First-principles data

## Fe2CoPt5Ni2 (space group P4mm, tetragonal)
PET-OMat-S (machine-learned potential) results
VRH shear modulus G: 86.96 GPa
Hill-averaged Young's modulus: 219.0 GPa
elastic modulus C11: 309.0 GPa
elastic modulus C12: 43.19 GPa
elastic modulus C13: 108.9 GPa
elastic modulus C33: 225.2 GPa

## TiAlO3 (space group R3c, rhombohedral)
MACE-MPA-0 (machine-learned potential) results
elastic modulus C44: 74.76 GPa

## Be2InN2Cl (space group P-6m2, hexagonal)
DFT (PBE) results
average electron effective mass: 0.26 mₑ

## CdCl2-type CoCl2, +1.6% [11-20] uniaxial strain, lateral dimensions fixed
LDA (VWN) results
maximum site-projected spin moment: 2.485 μ_B
expt.: unstrained CoCl2 (R-3m): ordered moment 3 μB (for Co, neutron diffraction)

## PbCdSe2 (space group Pmn2_1, orthorhombic)
PET-MAD-S 1.6 (machine-learned potential) results
lowest zone-center optical phonon frequency (negative if imaginary): 29.06 cm-1

## LiScF4 (space group R-3m, rhombohedral), external pressure of 6 GPa
PET-MAD-S 1.6 (machine-learned potential) results
V/N: 10.2 A^3/atom

## W3MoS8 (space group P-6m2), +0.75% biaxial strain in the (0001) plane
PBE+D3(BJ) results
hole eff. mass (directional harmonic avg.): 0.643 mₑ
E_strain: 1.660 meV atom⁻¹
mean in-plane normal stress in the tension-positive convention: 2.178 GPa

## In2AlN3 (space group P-3m1, trigonal), external pressure of 8 GPa
GW (G₀W₀@PBE) results
calculated minimum direct band gap: 1.962 eV

## Ge2Bi2STe4 (space group Cm, monoclinic)
DFT (LDA) results
V/N: 30.0 A^3/atom

## CaGeV2O8 (space group C2/c, monoclinic)
PBE+U results
unit-cell edge length a: 16.10 Å
cell length b: 5.636 Å
unit-cell edge length c: 8.540 Å
conventional unit-cell parameter β: 121.9 degrees

## Pt8In2Te (space group P4/mmm, tetragonal), -3% (001) biaxial strain
DFT (PBE) results
calculated bandgap: 0.00 eV

## PtNiSi2 (space group P4mm, tetragonal)
DFT (PBE) results
density of states within about 0.2 eV of the Fermi energy: 0.253 states/eV per atom
mean magnitude of the group velocity on the Fermi surface: 5.544 10⁵ m/s